cesium monoxide [Fm-3m, cubic] by HSE06 → calculated smallest valence-to-conduction band gap at the same k-point 2.919 eV [measured: Cs2O (R-3m): smallest direct gap 2.2 eV (powder, 4.2 K, optical absorption)]
AlO4RbSi [I-4, tetragonal], keeping the KAlSiO4 lattice by vdW-DF-cx → calculated smallest valence-to-conduction band gap at the same k-point 4.887 eV
GeO4Pt [P2/m, monoclinic] by PBEsol → calculated smallest valence-to-conduction band gap at the same k-point 0.724 eV
O6SiSnZn2 [R3, rhombohedral] by HSE06 → calculated smallest valence-to-conduction band gap at the same k-point 4.450 eV
CdHgZn2S4 [Cm] by GW (G0W0 from HSE06) → calculated smallest valence-to-conduction band gap at the same k-point 2.342 eV
scandium(III) oxide [R-3, rhombohedral], keeping the In2O3 lattice by PBEsol → calculated smallest valence-to-conduction band gap at the same k-point 3.819 eV [measured: unstrained Sc2O3 (Ia-3): band gap 5.7 eV]
Al2In3NP4 [Imm2, orthorhombic] by r2SCAN → calculated smallest valence-to-conduction band gap at the same k-point 1.056 eV
silicon carbide [C2/m, monoclinic], -2.4% strain applied along the [100] axis by HSE06 → calculated smallest valence-to-conduction band gap at the same k-point 1.528 eV, energy relative to the unstrained structure 8.710 meV/atom, tension-positive uniaxial stress -10.90 GPa [measured: unstrained SiC (3C, F-43m): smallest direct gap 5.8 eV (X5v-X1c critical point transition, assigned with band calculation, reflectivity)]
NbGaF6 [P312], +1.6% biaxial strain in the (0001) plane, other dimensions held by HSE06 → calculated smallest valence-to-conduction band gap at the same k-point 4.432 eV
PbSeSn4Te4 [I4mm, tetragonal] by optB86b-vdW → calculated smallest valence-to-conduction band gap at the same k-point 0.321 eV
Bi2Pb3Se6 [R-3m, rhombohedral] by DD-r²SCANH → calculated smallest valence-to-conduction band gap at the same k-point 0.940 eV
monoclinic digallium triselenide, under biaxial strain of +0.8% in the (001) plane by r²SCAN+rVV10 → calculated smallest valence-to-conduction band gap at the same k-point 1.600 eV [measured: unstrained Ga2Se3 (β, Cc): band gap 1.98 eV (300 K, electrical)]